Calculated properties

| formula | symmetry | case | theory | remark | result | observed |
|---|---|---|---|---|---|---|
| Ta2Mn3Al | P4/mmm | - | HSE06 | - | density of states N(E) averaged over approximately E_F ± 0.2 eV 0.238 states/eV per atom; DOS spin polarization near E_F -61.90 %; maximum site-projected spin moment 1.601 μB | - |
| AlGeTe3 | P21/m | - | r²SCAN | - | density of states N(E) averaged over approximately E_F ± 0.2 eV 0.368 states/eV per atom | - |
| CoCu2 | I4/mmm | - | PBEsol | - | density of states N(E) averaged over approximately E_F ± 0.2 eV 0.851 states/eV per atom; ⟨v_F⟩ 3.423 10⁵ m/s; DOS spin polarization near E_F -59.87 %; maximum site-projected spin moment 1.571 μB | - |
| VMoSe3Te | Cm | - | OFR2 | - | density of states N(E) averaged over approximately E_F ± 0.2 eV 0.471 states/eV per atom | - |
| Sr2MgGa2As4 | C2/m | +1.5% shear strain between [100] and [010] | MS-PBEl | - | density of states N(E) averaged over approximately E_F ± 0.2 eV 0.108 states/eV per atom | - |
| Heusler TiCo2Al | Fm-3m | +2% axial strain in the [001] direction | PBEsol | - | density of states N(E) averaged over approximately E_F ± 0.2 eV 0.575 states/eV per atom; ⟨v_F⟩ 2.667 10⁵ m/s; DOS spin polarization near E_F 44.35 %; maximum site-projected spin moment 0.554 μB; energy difference ΔE with respect to the unstrained lattice 2.652 meV atom⁻¹; stress along the uniaxial loading direction (positive for tension) 3.615 GPa | unstrained TiCo2Al (Fm-3m): ordered moment 0.35 μB (for Co) |
| rock-salt GaAs | - | using the GaP cell parameters | PBEsol | - | density of states N(E) averaged over approximately E_F ± 0.2 eV 0.475 states/eV per atom; ⟨v_F⟩ 10.11 10⁵ m/s | - |
| IrAl2 | Fm-3m | -2% uniaxial strain along [111] | WC | - | density of states N(E) averaged over approximately E_F ± 0.2 eV 0.416 states/eV per atom; ⟨v_F⟩ 8.467 10⁵ m/s | - |
| Co4PdPt | Cm | - | r²SCAN | - | density of states N(E) averaged over approximately E_F ± 0.2 eV 0.798 states/eV per atom; DOS spin polarization near E_F -67.34 %; maximum site-projected spin moment 2.052 μB | - |
| Au2Pb5 | R-3m | at 1 GPa | HSE06 | - | density of states N(E) averaged over approximately E_F ± 0.2 eV 0.418 states/eV per atom | - |
| Mo2O3 | R-3c | +2% strain along [11-20], no Poisson relaxation | r²SCAN | - | density of states N(E) averaged over approximately E_F ± 0.2 eV 0.145 states/eV per atom; energy difference ΔE with respect to the unstrained lattice 5.031 meV atom⁻¹; stress along the uniaxial loading direction (positive for tension) 8.000 GPa | - |
| LaZr2Ir2 | I4/mmm | - | vdW-DF | - | density of states N(E) averaged over approximately E_F ± 0.2 eV 0.760 states/eV per atom | - |
| Rb2KHg3Bi2 | R-3m | - | SOGGA | - | density of states N(E) averaged over approximately E_F ± 0.2 eV 0.760 states/eV per atom | - |
| V3GaC | Cmcm | P = 6 GPa | PBEsol | - | density of states N(E) averaged over approximately E_F ± 0.2 eV 0.596 states/eV per atom | - |
| Hf5MoRu4 | P4/mmm | - | HSE06 | - | density of states N(E) averaged over approximately E_F ± 0.2 eV 0.358 states/eV per atom | - |
| Zr5N4 | I4/m | - | r²SCAN | - | density of states N(E) averaged over approximately E_F ± 0.2 eV 0.459 states/eV per atom | - |
| PtZn3 | I4/mmm | - | vdW-DF-cx | - | density of states N(E) averaged over approximately E_F ± 0.2 eV 0.230 states/eV per atom; ⟨v_F⟩ 9.941 10⁵ m/s; Hill shear modulus 56.48 GPa; isotropic Young's modulus in the Voigt–Reuss–Hill (VRH) scheme 151.3 GPa; C11 197.2 GPa; C12 167.3 GPa | - |
| ScP | P-6m2 | - | PBEsol | - | density of states N(E) averaged over approximately E_F ± 0.2 eV 0.167 states/eV per atom; ⟨v_F⟩ 4.268 10⁵ m/s | - |
| ZrRuCoAl | F-43m | - | PBEsol | - | density of states N(E) averaged over approximately E_F ± 0.2 eV 0.160 states/eV per atom; ⟨v_F⟩ 3.446 10⁵ m/s; Hill shear modulus 97.71 GPa; isotropic Young's modulus in the Voigt–Reuss–Hill (VRH) scheme 251.3 GPa; C11 334.1 GPa; C12 126.2 GPa | - |
| Cr2WCo5 | Cmmm | - | HSE06 | doubtful: the cell isn't fully relaxed | density of states N(E) averaged over approximately E_F ± 0.2 eV 0.270 states/eV per atom; DOS spin polarization near E_F -9.57 %; maximum site-projected spin moment 3.022 μB | - |
| Co4Ga3Ge | R-3m | using the Co4Ga3Sn cell parameters | HSE06 | - | density of states N(E) averaged over approximately E_F ± 0.2 eV 0.421 states/eV per atom; DOS spin polarization near E_F -42.74 %; maximum site-projected spin moment 1.363 μB | - |
| Mg4Pt3Cd | P4/mmm | - | r²SCAN-L | - | density of states N(E) averaged over approximately E_F ± 0.2 eV 0.320 states/eV per atom | - |
| TaZr2TiN2 | Amm2 | - | WC | - | density of states N(E) averaged over approximately E_F ± 0.2 eV 0.436 states/eV per atom | - |
| Pt2Cu2Ga | R-3m | - | HSE06 | - | density of states N(E) averaged over approximately E_F ± 0.2 eV 0.425 states/eV per atom | - |